Calculated properties

compound	space group	case	functional	remark	result	experimental value
Nb11W	Immm	-	HSE06	-	density of states within about 0.4 eV of the Fermi level 1.076 states/eV per atom	-
rhombohedral Y₈S₃	R3̄m	-	SevenNet-0 (machine-learned potential)	-	formation energy -1.07 eV/atom	-
tetragonal AlNaSe₂	I4̄2d	-	HSEsol	-	electron effective mass 0.22 m_e	-
WTiSn2Te8	C2/m	-	WC	-	density of states within about 0.4 eV of the Fermi level 0.659 states/eV per atom	-
HgAl4P4Te	R3m	-	MACE-MPA-0 (machine-learned potential)	without LO-TO splitting	highest zone-center phonon 427 cm-1	-
rhombohedral Pb₅Mg₂S₅Se₂	R3m	-	r2SCAN	-	calculated band gap 0.45 eV	-
trigonal Mg₂PbS₃	P3m1	-	HSE06	-	formation energy -1.10 eV/atom	-
Mo2Ga2C	P63/mmc	-1.6% uniaxial strain along [0001]	SevenNet-l3i5 (machine-learned potential)	-	energy relative to the unstrained cell 2.213 meV/atom; uniaxial stress, positive in tension -3.046 GPa	-
hexagonal NiBaO₃	P6₃mc	biaxially strained by +1% in the (101̄0) plane	PBEsol	-	lattice constant c 4.838 Å; density 6.170 g/cm³; mean distance to the nearest neighbour 2.057 Å; shortest distance from Ba to its first shell of neighbours 2.797 Å; longest distance from Ba to its first shell of neighbours 3.560 Å; strain normal to the (10-10) plane -0.496 %	unstrained NiBaO3 (P63mc): a = 5.631, c = 4.808 Å (diffraction)
rhombohedral Ge₆H₁₂N₃OP	R3m	-	HSE06+D3	-	calculated smallest direct gap 3.864 eV	-
NiAs-type TiTe	-	-	r2SCAN	-	lowest optical phonon at the zone centre (negative if imaginary) 126.9 cm⁻¹	-
monoclinic C₄H₁₀F₄GeS₂	P2₁/c	pressure: 6 GPa	r2SCAN+D3(BJ)	-	calculated smallest direct gap 5.088 eV	-
tetragonal In₂Ni₄Ir₂C	P4/mmm	-	MACE-MPA-0 (machine-learned potential)	-	volume 13.1 Å³/atom	-
tetragonal Zn₂CdMg₂Se₅	I4̄m2	ε_[100] = +3.6%, uniaxial	HSE06	-	calculated smallest direct gap 2.450 eV; energy relative to the unstrained cell 5.556 meV/atom; uniaxial stress, positive in tension 2.003 GPa	-
tetragonal Ti₂YBaO₆	P4/mmm	-	PBEsol	-	density of states within about 0.2 eV of the Fermi level 0.256 states/eV per atom	-
orthorhombic Sn₃Cu₆In₂Sr₄Ge₅	Fmm2	-	PET-MAD-S 1.6 (machine-learned potential)	-	formation energy -0.38 eV/atom	-
Ba2TaSnO6	P4/mmm	-	PBEsol	without LO-TO splitting	highest zone-center phonon 654 cm-1	-
LuNb2Al4	I4/mmm	+2% biaxial strain in the (001) plane	AM05	-	density of states within about 0.2 eV of the Fermi level 0.535 states/eV per atom	-
trigonal IrBa₆O	P3̄1m	-	r2SCAN	-	lattice constant a 7.760 Å; lattice constant c 7.417 Å; density 4.431 g/cm³; mean distance to the nearest neighbour 2.840 Å	-
A15 Cr₃Ge	-	ε_[111] = +0.5%, uniaxial	mBEEF	-	volume 11.4 Å³/atom	-
PbGe5	P21/m	-	r2SCAN	-	formation energy 0.12 eV/atom	-
monoclinic TiPt₂TeSe₅	Cm	-	PBEsol	-	lowest optical phonon at the zone centre (negative if imaginary) 70.13 cm⁻¹	-
orthorhombic Pb₄SSe₂Te	F222	biaxially strained by +3% in the (110) plane	HSE06	-	calculated smallest direct gap 0.541 eV; energy relative to the unstrained cell 14.83 meV/atom; mean in-plane stress, positive in tension 2.522 GPa	-
rhombohedral Ta₂TiCr₂C₅	R3m	-	rMS-RPBEl	doubtful	formation energy -0.37 eV/atom	-
TiCoAg	I4mm	at 7.5 GPa	PBEsol+DMFT	-	largest lasting moment of a d shell in the paramagnet 0.227 μB; largest instantaneous moment of a d shell 1.621 μB; mass enhancement of the quasiparticles 1.332	-
monoclinic VHf₂Se₄Te₂	C2/m	pressure: 3 GPa	r2SCAN+D3(BJ)	-	volume 23.6 Å³/atom	-
tetragonal HgPbS₂	P4/mmm	-	BEEF-vdW	without LO-TO splitting	highest zone-center phonon 164 cm-1	-
SiGe5N8	Pm	+5.4% shear strain between [001] and [010]	GW (G₀W₀@r2SCAN)	-	calculated band gap 4.59 eV	-
tetragonal SnSr₂O₄	P4₂/ncm	+1% [001] uniaxial strain, lateral dimensions fixed	PBEsol	-	median energy of the optical transitions 8.314 eV; energy relative to the unstrained cell 0.796 meV/atom; uniaxial stress, positive in tension 2.043 GPa	-
CsMg4SbP2	P4/mmm	-	PBEsol	-	elastic constant C33 39.35 GPa; elastic constant C44 7.51 GPa; Poisson's ratio (Hill average) 0.258; longitudinal speed of sound in a polycrystal 3.906 km/s; transverse speed of sound in a polycrystal 2.232 km/s; elastic Debye temperature 245.9 K	-
tetragonal MnNa₃O₄	I4̄2m	-	PBEsol	-	volume 13.6 Å³/atom	-
rhombohedral TiIn₂CoO₆	R3	-	CHGNet 0.3.0 (machine-learned potential)	-	shear modulus (Hill average) 37.07 GPa; Young's modulus (Hill average) 98.27 GPa; elastic constant C11 177.2 GPa; elastic constant C12 101.4 GPa; elastic constant C13 55.13 GPa; elastic constant C33 111.5 GPa	-